At the r2SCAN meta-GGA level, Lu2Ca9O12 (111) (space group C2/m) (remark: may be polar) shows a surface energy of 1.22 J m⁻². According to r2SCAN+D4, TiGaTeSe2Cl (0001) (space group P-3m1) has a vacuum work function of 6.66 eV. According to r2SCAN meta-GGA, the (001) surface of Ac3GeSe2 (space group Immm) has a vacuum work function of 2.17 eV. According to r2SCAN meta-GGA, Ni25Si9 (space group P-3) has a V/N of 10.6 Å^3/atom. According to r2SCAN+rVV10, GaNi12Te20Cl3 (space group C2/m) has a D_calc of 6.71 g/cm3, a formation energy with respect to competing phases of 33 meV per atom and a density of states at the Fermi energy of 0.46 per eV per atom. According to r2SCAN meta-GGA, Ta4Ba3O12 (space group Im-3m) has a D_calc of 8.33 g/cm3, a formation energy with respect to competing phases of 26 meV per atom, a cohesion energy of 7.00 eV atom⁻¹ and a density of states at the Fermi energy of 0.18 per eV per atom. At the r2SCAN meta-GGA level, Y2LiNa2B3N6 (space group Pn-3m) shows a D_calc of 3.44 g/cm3, a formation energy with respect to competing phases of 112 meV per atom and a cohesion energy of 5.40 eV atom⁻¹. At the HSE06 hybrid DFT level, cuprous iodide (CuI) (space group P-3m1) shows a calculated VBM–CBM gap of 2.97 eV. Experimentally, CuI (F-43m) has a band gap of 2.95 eV. At the a hybrid's calculation of manganese's light (HSE06 ΔSCF on r2SCAN+U's structure, scaled to measurement) level, HfMgBr6 (space group P-31c) shows a luminescence energy of divalent manganese of 1.91 eV. At the r2SCAN meta-GGA level, Pt3Ge2 (space group Pnma) shows a V/N of 16.1 Å^3/atom. Experimentally, it has a volume of 15.83 Å³/atom (diffraction). According to r2SCAN meta-GGA, Ga31ZrO48 (space group Cm) has a calculated VBM–CBM gap of 0.00 eV. At the LDA against the same mixture relaxed again level, PtCaSiO5 (space group P-1) (compare: mixture) shows a LDA energy relative to the mixture of competing phases of 42 meV per atom. At the r2SCAN+U level, WFe2CuSr6O14 (space group C2) (remark: the magnetic order is undecided) shows a largest local moment of 3.70 μ_B, a μ_0M_s of 0.26 T, an absolute spin polarisation at the Fermi level of 100 % and a magnetic energy difference ΔE = E_other − EFM (lowest-energy other order) of -22 meV per magnetic atom. At the r2SCANh level, Ta6La8SiTeO32 (space group P1) shows a calculated VBM–CBM gap of 4.69 eV. At the HSE06 hybrid DFT level, InTlTeO6 (space group Cmmm) shows a calculated min. direct gap of 1.01 eV. At the r2SCAN meta-GGA level, Ga2ZnCu3Ni8Ge5 (space group Amm2) (slab: large) (remark: −0.77 eV on another face) shows an E_ads(H) − E_ads(CH3) (r²SCAN) of -1.26 eV. At the r2SCAN meta-GGA level, Al2Zn3Cd2Hg2Ni6 (space group Cmmm) shows a formation energy with respect to competing phases of 29 meV per atom and a density of states at the Fermi energy of 0.39 per eV per atom. At the r2SCAN meta-GGA level, Al2TaSi (110) (space group I4/mmm) shows a vacuum work function of 4.39 eV. According to r2SCAN+U+rVV10, Ni4MnRe2As4TeO26 (space group P3) has an E_f of -1.49 eV atom⁻¹. At the r2SCAN meta-GGA level, Ru18Ni6Ca9K2P24 (space group P4mm) shows a V/N of 16.5 Å^3/atom. According to DFT (PBEsol), Cu24PtZr6Li5 (001) (space group P-4m2) has a surface energy of 1.55 J m⁻². According to r2SCAN meta-GGA, MoHg3Te2 (space group P-6m2) has a V/N of 28.3 Å^3/atom. According to r2SCAN meta-GGA, Y11ThTa3TcO28 (space group P1) has a V/N of 13.4 Å^3/atom. According to r2SCAN meta-GGA, LaSr3H9 (space group P4/mmm) has a D_calc of 3.60 g/cm3 and a cohesion energy of 2.97 eV atom⁻¹. According to r2SCAN+rVV10, SnCa3Se4 (space group Cmmm) has a magnetization M of 0.00 μ_B/atom. At the r2SCAN meta-GGA level, O_{i} in Nb5Ge3B (space group P6_3/mcm) shows a binding energy Eb of one inserted O atom of 0.52 eV, a lattice volume expansion due to a single oxygen interstitial of 11.4 Å³ and a net spin moment change of the simulation cell after inserting one oxygen atom of 0.00 μ_B. According to HSE06 hybrid DFT, IrAl5Bi6Te6O36 (space group P321) has a calculated VBM–CBM gap of 3.00 eV. According to r2SCAN meta-GGA, the (10-11) surface of ZrRuB (space group P-62m) has a surface energy of 2.86 J m⁻². According to r2SCAN+rVV10, ilmenite-type magnesium metastannate (space group R-3) has a V/N of 11.2 Å^3/atom. At the r2SCAN meta-GGA level, In3Pd (space group Pnma) shows an E_f of -0.33 eV atom⁻¹. At the r2SCAN meta-GGA level, Ni2Fe3Sb4 (space group P4_2/m) shows an E_f of -0.01 eV atom⁻¹. According to r2SCAN meta-GGA, MgTiO3 (space group Ibca) has a V/N of 10.3 Å^3/atom. Experimentally, MgTiO3 (R-3) has a volume of 10.26 Å³/atom (diffraction).